At the GGA-PBEsol level, scandium monocarbide (R-3c) shows a magnetic moment of 0.00 μB per atom.
At the r²SCAN level, the (011) surface plane of La2RuIrO7 (Imma) shows an E_surf of 1.02 J/m².
At the r²SCAN level, Cu4Ge (I4/m) shows a λep⟨(ħω)²⟩ in r²SCAN, including any correction for spin–orbit coupling of 83 meV² and an ω_log of 14.7 meV.
According to r²SCAN, cristobalite-type boron arsenate (temperature: 300, grain: 20) has a lattice thermal conductivity κL in the c direction at 300 K from the phonon BTE with the r2SCAN functional of 37.00 W/(m K).
At the r²SCAN level, MnSiN2 (I-42d) shows a mean atomic volume of 10.6 A^3/atom. Experiment gives MnSiN2 (Pna21) a volume of 10.89 Å³/atom (diffraction).
At the r²SCAN level, LiCaCuSiS4 (P21/c) shows a magnetic moment of 0.00 μB per atom.
At the Boltzmann equation in PET-MAD, on a structure that the potential relaxed and DFT didn't level, ordered Sn0.25Ge0.25Si0.5 (I-42d) (temperature: 300) shows a directionally averaged lattice contribution to the thermal conductivity at 300 K (MLFF + BTE) of 45.86 W/(m K), a lattice thermal conductivity along the most conductive direction at 300 K from the Boltzmann transport equation with a machine-learned potential of 47.50 W/(m K), a MLIP-BTE phonon thermal conductivity at 300 K, minimised over all directions of 42.57 W/(m K), a ratio of largest to smallest principal lattice thermal conductivity at 300 K from the phonon Boltzmann equation with a machine-learnt potential of 1.12, an isotropic average of κl at 300 K in the absence of isotopic disorder (MLFF-based Boltzmann transport calculation) of 55.09 W/(m K) and an average fractional linewidth Γ/ω at T = 300 K from the phonon BTE with an ML potential of 0.22 %.
According to HSE, Se8S (C2) has a computed minimum direct band gap of 1.88 eV.
At the r²SCAN level, Cs2TiMo3O12 (P1) shows a bulk modulus of 13 GPa.
According to phonons alone in PBEsol, with the spins held in order, at 300 K, MnPd5 (Cmmm) has a ρph(300 K) of 9.33 μΩ·cm and a phonon-limited electron MFP at 300 K of 15.3 nm.
At the r²SCAN level, KNaTaWO6 (R-3m) shows a resistivity ρ at 300 K of 23.9 μΩ·cm.
At the r²SCAN+rVV10 level, the (111) surface plane of Cs2TlAsTe3 (P213) shows an E_surf of 0.31 J/m².
According to r²SCAN, PaNbO5 (Pnma) (nonmagnetic calculation) has a heat of formation of -3.38 eV/atom.
At the Boltzmann equation in the hybrid HSE06 level, KNa5AlAs3 (P-1) (temperature: 300) shows an average lattice thermal conductivity at 300 K (HSE06) of 0.53 W/(m K), a HSE06 Boltzmann-transport lattice thermal conductivity κl along the poorest-conducting direction at 300 K of 0.44 W/(m K), a ratio of κL along the most conductive direction to that along the least conductive at 300 K (Boltzmann transport, HSE06) of 1.31, a mode-averaged relative phonon linewidth ⟨Γ/ω⟩ (HSE06 + BTE, 300 K) of 7.71 % and a relative weight of the Wigner coherence term in κ_lat at 300 K (BTE with the HSE06 hybrid functional) of 52.37 %.
According to r²SCAN+rVV10, La3Ac4Te8 (I4/mmm) has a mean atomic volume of 38.0 A^3/atom.
At the anisotropic Eliashberg theory in r²SCAN level, Zr2Ta3C4O (R-3m) shows a Tc (anisotropic Eliashberg, r2SCAN) of 15.8 K.
According to r²SCAN+rVV10, AuGaSe2 (Ibam) has a modulus of rigidity of 17 GPa and a Young's modulus of 44 GPa.
According to r²SCAN, LiScRhH6 (F-43m) has a magnetic moment of 0.00 μB per atom.
According to r²SCAN, the (211) surface plane of CsCl-type IrAl has an E_surf of 2.34 J/m².
According to r²SCAN, Sc5Zr2TiN8 (I4/mmm) has a modulus of rigidity of 181 GPa and a Young's modulus of 433 GPa.
At the r²SCAN level, the (331) surface of ScNiAs (F-43m) (no spin) (remark: may be polar) shows an E_surf of 1.84 J/m².
According to r²SCAN+rVV10, CdIn (P63/mmc) has a volumetric mass density of 7.37 g/cm³, a formation energy with respect to competing phases of 65 meV/atom, a cohesive energy Ec of 1.92 eV/atom and a DOS at EF of 0.35 per eV per atom.
At the r²SCAN+rVV10 level, LiPo4Te3 (P4/nmm) shows a magnetic moment of 0.00 μB per atom.
According to r²SCAN+rVV10, the (02-21) surface plane of TlIn2I3 (P-3m1) has an E_surf of 0.27 J/m².
According to HSE, Si41C39 (P-4) has a computed band gap of 1.82 eV.
At the r²SCAN+U level, Ba2FeSbO6 (Fm-3m) shows a mean atomic volume of 13.3 A^3/atom.
According to r²SCAN+U, LiTiMoO4 (P4122) has a computed Kane energy parameter of the lowest vertical band-to-band transition of 0.02 eV, a computed energy of the absorption threshold above the fundamental gap of 0.02 eV, a 589 nm birefringence of 0.010 and a 589 nm refractive index of 2.52.
At the r²SCAN level, Zr4RhN2 (I4/mmm) shows a magnetic moment of 0.00 μB per atom.
At the r²SCAN level, the (110) surface plane of Ag2ZnTiSe4 (I-42m) shows an E_surf of 0.37 J/m².
At the r²SCAN, from the optical spectrum level, Sc4Zr2SiS5 (C2/m) shows a Drude plasma frequency of 3.07 eV.
According to r²SCAN, palmierite-type Ba3Nb2O8 has a volumetric mass density of 5.32 g/cm³, a formation energy with respect to competing phases of 24 meV/atom and a cohesive energy Ec of 6.37 eV/atom.
At the isotropic Eliashberg theory in r²SCAN level, molybdenum diboride (R-3m) (spin-orbit: if heavy) shows a superconducting transition temperature from isotropic Eliashberg theory of 6.2 K.